Cs3Y2I9 (C2/c); PBEsol ΔSCF, scaled to measurement; estimated energy of Ce³⁺'s lowest 4f-5d absorption 3.18 eV
ScVC2 (#166); r2SCAN; density 4.77 g/cm³; energy above competing phases 81 meV/atom; cohesive energy 6.54 eV/atom; states at Fermi level 0.18 per eV per atom
GaHfSe3 (#148); r²SCAN+D4; formation energy -1.1 eV per atom
ZrGa2Ge (Amm2), (001) surface; BEEF-vdW, on RPBE's structures; adsorption energy of H by BEEF-vdW -0.01 eV; adsorption energy of OH by BEEF-vdW -0.29 eV; adsorption energy of H less that of OH by BEEF-vdW 0.28 eV
LiCd2AlS4 (#4); r²SCAN+rVV10; formation energy -1.1 eV per atom
Ba2HfO4 (#139), face: (0 0 1); r2SCAN; mean surface energy of the equilibrium shape 0.85 J/m²; share of the equilibrium shape on its main form of face 44 %; flatness of the equilibrium shape 1.6; elongation of the equilibrium shape 1; sphericity of the equilibrium shape 0.86; formation energy of a 5 nm particle -3.298 eV per atom
RbTa3Mo6Si18N36 (P-6); r2SCAN; formation energy -1.1 eV per atom
K2TiO2(O2) (Pbcn); r2SCAN; depth of the self-trapped hole's level 2.91 eV; hole self-trapping energy 1.42 eV
Mg6Sn7O20 (#2); NEVPT2; energy of Ni²⁺'s ³T2 band 0.90 eV; energy of Ni²⁺'s ³T1(F) band 1.53 eV; energy of Ni²⁺'s ³T1(P) band 3.17 eV
Co2AlSi3 (#224), (111) slab, ISPIN = 1; r2SCAN; surface energy 1.7 J/m²
Er3RhB4 (Pmmm); r2SCAN; volume 14 Å³ per atom
Ca6HgI12 (#148); r²SCAN, without spin-orbit coupling, over all directions; mean electron effective mass 0.90 electron masses
Li3Nb2VO6 (#63); r2SCAN; bulk modulus 169 GPa
Pd2AsP2Se (P21212); r2SCAN; bulk modulus 99 GPa
phosphoric anhydride (#92), (100) slab; r2SCAN; surface energy 0.4 J/m²
Cu4ZnAl (#38); r2SCAN; formation energy -0.2 eV per atom